DFT results

Rb2VBr2I4 (I4/mmm, #139) was studied in WC, where its net magnetic moment μ equals 0.11 Bohr magnetons per atom.
TaVPt4Ni2 (C222, #21) was studied in PET-OMat-S (machine-learned potential), where its heat of formation equals -0.50 eV/atom.
Within r2SCAN meta-GGA, Ti4NiRh (P4/mmm, #123) (-2% biaxial strain in the (001) plane) is found to have a V/N of 14.6 A^3/atom.
Cs2FeF6 (P-3m1, #164) (spins alternating (10-10) planes) was studied in GGA-PBEsol, where its mass density equals 4.527 g/cm^3 and its mean nearest-neighbour (NN) spacing equals 2.111 Å.
Within DFT-LDA, TiTaFePt (F-43m, #216) (on the lattice of TiTaFeCo) is found to have a mean density of states in a window of roughly ±0.2 eV centred on E_F of 1.204 states/eV per atom, an avg. Fermi velocity v_F of 3.497 10⁵ m/s, a spin polarization near E_F of 3.81 % and a largest local magnetic moment (spin contribution) of 0.931 μB.
WSnS4 (Cm) was studied in r2SCAN+rVV10, where its heat of formation equals -0.44 eV/atom.
Ta6WSi (Pm-3, #200) was studied in GGA-PBEsol, where its mean density of states in a window of roughly ±0.2 eV centred on E_F equals 0.779 states/eV per atom, its modulus of rigidity (Hill average) equals 89.24 GPa, its isotropic Young's modulus in the Voigt–Reuss–Hill (VRH) scheme equals 235.6 GPa, its elastic constant C11 equals 361.0 GPa, its elastic constant C12 equals 146.9 GPa and its elastic constant C44 equals 79.01 GPa.
Within PET-MAD-S 1.6 (machine-learned potential), Na2N2F (C2/m) (remark: without LO-TO splitting) is found to have a top zone-centre optical mode of 1934 1/cm.
In the lab, MgSb2O6 (P42/mnm) shows a formation enthalpy of -1733 kJ/mol, or -1.996 eV per atom (at 298 K, from the Gibbs energy and entropy). magnesium antimonate (MgSb2O6) (P-31m, #162) was studied in PBEsol+D3(BJ) (remark: doubtful: it includes the strain energy of another functional's geometry), where its heat of formation equals -1.85 eV/atom.
Within revTPSS, Pb4CdS3Se2 (I4mm, #107) is found to have a CBM effective mass of 0.20 mₑ.
Au4InSb3 (Cmmm) was studied in DFT-LDA, where its mean density of states in a window of roughly ±0.2 eV centred on E_F equals 0.460 states/eV per atom.
Within OFR2, NaInS2 (I-42d) is found to have a CBM effective mass of 0.29 mₑ.